Simulation summary

1. WNi2Pd2 (space group Cm): PBEsol polycrystalline P-wave velocity 5.329 km s⁻¹, polycrystalline transverse sound velocity 2.659 km s⁻¹, Debye temperature (elastic) 377.7 K
2. MgSi2O5 (space group Cmcm): r2SCAN electron effective mass m* 0.45 m0
3. SrAu2Sn (space group R-3m): r2SCAN density ρ 9.719 g/cm3, mean nearest-neighbour (NN) spacing 2.953 angstrom, length of lattice vector a 4.726 angstrom, c 15.91 angstrom, average distance from the Sn site to its 6 nearest neighbors 2.828 angstrom
4. MgGaAsO (space group Pca21): LDA electron effective mass m* 0.14 m0
5. BaSrCrTaO6 (space group F-43m), 8 GPa: PBEsol+U (remark: not the ground state) largest atomic spin magnetic moment 2.678 Bohr magnetons
6. TaPt2Al (space group P4/mmm): PET-OMat-S (machine-learned potential) lowest Γ-point phonon frequency excluding acoustic modes (imaginary reported as negative) 77.73 cm^-1
7. Ni3Zn3Al (space group R-3m): r2SCAN cell volume per atom 12.9 Å3/atom
8. AlCoB (space group P4/nmm): r2SCAN cell volume per atom 10.1 Å3/atom
9. MgSnS2 (space group P63mc): r2SCAN+rVV10 harmonic average of the effective mass of holes over crystal directions 0.766 m0
10. Nb3Cu (space group Pm-3n): AM05 cell volume per atom 16.1 Å3/atom
11. ordered Cd0.75Hg0.25SbAs (space group R3m), (0001)-plane biaxial strain: +4.5%: r2SCAN N(E) within ~0.4 eV of E_F 0.371 states/eV per atom, mean in-plane stress σ_∥ (positive = tensile) 3.075 GPa
12. Cs5AuSOSe (space group P4mm): HSE06 calculated energy band gap 2.61 eV
13. Mg2CdZn3O6 (space group P3m1), (10-10)-plane biaxial strain: -0.8%: PBEsol cell volume per atom 10.0 Å3/atom
14. Rb2ZnGeTe4 (space group I-42m): PET-OMAD-S (machine-learned potential) cell volume per atom 32.8 Å3/atom
15. In2O3 (space group C2/m): HSE06 calculated energy band gap 2.10 eV [expt.: In2O3 (Ia-3): optical gap 3.75 eV (direct, undoped)]
16. MnFe2Ni (space group I4/mmm): LDA (remark: doubtful) magnetic moment 0.46 Bohr magnetons per atom
17. BN (space group F-43m): PBEsol+D3 cell volume per atom 5.9 Å3/atom [expt.: volume 5.91 Å³/atom (diffraction)]
18. NaHgSbTe4 (space group I-4): r2SCAN cell volume per atom 40.5 Å3/atom
19. LiYS2 (space group P4/mmm): PBEsol E_form -1.83 eV/atom
20. Al2In3NAs4 (space group Cm): HSE06 cell volume per atom 23.0 Å3/atom
21. Ti2Sn3S10 (space group P-3m1): MACE-MPA-0+D3(BJ) (machine-learned potential) E_form -0.85 eV/atom
22. CaRuIrSi2 (space group I-4m2): PBEsol (remark: without LO-TO splitting) highest phonon wavenumber at q = 0 (without LO–TO splitting) 409 cm^-1
23. ordered Mo0.5W0.5O3 (space group P4/n): r2SCAN+rVV10 (remark: doubtful: the cell and its end members may not have kept one structure) alloy formation enthalpy from the P4/ncc parent compounds WO3 and MoO3 4.763 meV atom⁻¹
24. Ta2CSe2 (space group C2/m): HSE06+D3(BJ) calculated energy band gap 0.00 eV